Computed values

r2SCAN meta-GGA predicts that ordered Ba0.5Ca0.5F (R-3m, no. 166) (ε_[11-20] = +0.8%, uniaxial) has a c-axis lattice parameter of 18.87 Å, a volumetric mass density of 3.388 g cm⁻³, an average nearest-neighbour interatomic distance of 2.357 Å, a minimum first-shell coordination distance d_min of Ca of 2.246 Å, a distance from calcium to the furthest atom in its first coordination sphere of 2.246 Å and an average strain perpendicular to the loading direction of -0.252 %. GGA-PBEsol predicts that AuPd5As (P4/mmm, no. 123) has a calculated band gap of 0.00 eV. mTASK gives TaCo (Pm-3m, no. 221) (in the unit cell of VCo) a net spin moment of 0.89 μB per atom. BEEF-vdW predicts that Lu2Zr2Ag (I4/mmm, no. 139) has a density of electronic states g(E) within roughly 0.2 eV on either side of the Fermi level of 1.258 states/eV per atom. GGA-PBEsol gives Ca2SrWO6 (C2/m, no. 12) an atomic volume of 13.8 Å³ per atom. rev-vdW-DF2 predicts that CrB-type tantalum monoboride (remark: without LO-TO splitting) has a maximum zone-center phonon frequency (no LO-TO splitting) of 578 1/cm. GGA-PBEsol gives Ti5VC3 (P31m, no. 157) a lowest optical phonon frequency at Γ (imaginary shown as negative) of 210.7 1/cm. LAK predicts that InB3As2Sb2 (R3m, no. 160) has a density of electronic states g(E) within roughly 0.2 eV on either side of the Fermi level of 0.030 states/eV per atom. HSE06+D3(BJ) gives CaMgAsCl (R-3m, no. 166) a heat of formation of -1.69 eV/atom. AM05 gives ZnCo2Ga (Fm-3m, no. 225) (remark: doubtful: the average over energy may be far from the value at the Fermi level itself, and can even change the other way) a density of electronic states g(E) within roughly 0.2 eV on either side of the Fermi level of 0.607 states/eV per atom. GGA-PBEsol predicts that LaFe2SbAs (Cmcm, no. 63) has a calculated band gap of 0.00 eV. r2SCAN meta-GGA gives SrNiF6 (R-3m, no. 166) an atomic volume of 12.1 Å³ per atom. When it is measured, the volume is 12.02 Å³/atom (diffraction). r2SCAN meta-GGA gives Mo2AlNi (Cmmm) a mean carrier speed at the Fermi energy of 4.400 10⁵ m/s, a spin polarization near the Fermi level of -18.75 %, a largest local spin magnetic moment μ_spin of 0.378 μ_B, an intraband plasma frequency ωp (isotropic average) of 5.661 eV and a mean ρ0 × λ over crystal directions of 9.213 10⁻¹⁶ Ω m². BEEF-vdW predicts that Mg3Pd4Zn2 (P-3m1, no. 164) has an atomic volume of 16.1 Å³ per atom. r2SCAN meta-GGA predicts that LiAgGa2Te4 (I-4, no. 82) has a lowest optical phonon frequency at Γ (imaginary shown as negative) of 39.05 1/cm. PET-OMat-S (machine-learned potential) gives Cr3WSb8 (P422, no. 89) (-3.6% (110) biaxial strain, out-of-plane dimension fixed) (remark: without LO-TO splitting) a maximum zone-center phonon frequency (no LO-TO splitting) of 290 1/cm.